{"compound": "bismuth oxyselenide", "space_group": "I4/mmm", "method": "r²SCAN+rVV10", "unit-cell parameter a [Å]": 3.878, "c-axis length [Å]": 12.192, "lab value": "a = 3.886, c = 12.207 Å (high-resolution X-ray diffraction)"}
{"compound": "thallium vanadium sulfide", "space_group": "I-43m", "method": "PBE0", "unit-cell parameter a [Å]": 7.632, "lab value": "a = 7.497 Å (cubic)"}
{"compound": "1T-vanadium diselenide", "method": "r2SCAN", "unit-cell parameter a [Å]": 3.421, "c-axis length [Å]": 6.389, "lab value": "a = 3.353, c = 6.101 Å (CdI2 type)"}
{"compound": "Ti3GeC2", "space_group": "P63/mmc", "method": "revPBE+D3", "unit-cell parameter a [Å]": 3.043, "c-axis length [Å]": 17.588, "lab value": "a = 3.07, c = 17.76 Å"}